Simulation summary

At the MACE-MPA-0 (machine-learned potential) level, Pd3Co5Si8 in Cm (uniaxial strain ∥ [100]: +2%) shows a V/N of 12.8 Å³/atom.
At the r2SCAN+rVV10 level, ordered W0.25Mo0.75S2 in Imm2 shows a V/N of 18.1 Å³/atom.
According to r²SCAN, magnesium germanium nitride (MgGeN2) in P3m1 has a V/N of 12.0 Å³/atom.
As measured, unstrained NbBr4 (C2/m) has a volume of 28.93 Å³/atom (298 K, diffraction). At the LDA level, NbBr4 in C2/m (+1.5% biaxial strain in the (100) plane) shows a V/N of 26.4 Å³/atom.
According to PBEsol, TiTaNbRu3 in Pmm2 (-1.5% biaxial strain in the (001) plane) has a V/N of 14.9 Å³/atom.
According to PBE, NiW2 in Fm-3m has a V/N of 15.9 Å³/atom.
According to PBE, K4OI2 in I4/mmm has a V/N of 36.4 Å³/atom.
At the PBE+D3(BJ) level, MoReS2Se2 in P-6m2 (+0.8% biaxial strain parallel to (0001)) shows a V/N of 18.2 Å³/atom.
At the EAM (force field) level, W3Re in Immm (uniaxial strain ∥ [010]: -1.6%) shows a V/N of 15.1 Å³/atom.
At the PBE+U level, Mn5MoO8 in C2 shows a V/N of 12.6 Å³/atom.
According to PBEsol, IrPtNi2Si4 in Pm (uniaxial strain ∥ [001]: -1%) has a V/N of 13.2 Å³/atom.
According to SevenNet-l3i5 (machine-learned potential), LiNbO3-type zinc metagermanate has a V/N of 10.0 Å³/atom.
Experiment gives unstrained InSb (F-43m) a volume of 34.12 Å³/atom (diffraction). According to PBE+D3(BJ), β-tin-type indium monoantimonide in I-4m2 (-0.8% biaxial strain parallel to (001)) has a V/N of 26.6 Å³/atom.
At the PBEsol level, ordered In0.5Ga0.5N in P3m1 (uniaxial strain ∥ [1-100]: -1.5%) shows a V/N of 13.3 Å³/atom.
At the CHGNet 0.3.0 (machine-learned potential) level, KAgBr2 in P-3m1 (-1.5% biaxial strain parallel to (0001)) shows a V/N of 29.7 Å³/atom.
At the PET-MAD-S 1.6 (machine-learned potential) level, lutetium(III) fluoride (LuF3) in P-3m1 shows a V/N of 13.7 Å³/atom.
According to CHGNet 0.3.0+D3(BJ) (machine-learned potential), Li2TaVO6 in R3 has a V/N of 10.4 Å³/atom.
According to PBEsol, ordered Sn0.25Ge0.75 in P3m1 has a V/N of 25.7 Å³/atom.
According to SevenNet-l3i5 (machine-learned potential), ZrNb5C6 in R32 (under 3 GPa pressure) has a V/N of 12.0 Å³/atom.
At the PBEsol level, Y4PTe3 in Pm-3m shows a V/N of 26.5 Å³/atom.
According to rigid-ion Morse (force field), CoZnO2 in P3m1 has a V/N of 11.8 Å³/atom.
Experiment gives CsCdCl3 (Pm-3m) a volume of 28.12 Å³/atom (diffraction). At the vdW-DF-C09 level, cubic cesium cadmium trichloride shows a V/N of 28.4 Å³/atom.
According to MACE-MPA-0 (machine-learned potential), KScNb2O6 in P4/mmm (under 5 GPa pressure) has a V/N of 12.7 Å³/atom.
According to PBE+D3(BJ), ordered HfPtS0.5Se3.5 in P3m1 (+1.5% biaxial strain parallel to (0001)) has a V/N of 22.6 Å³/atom.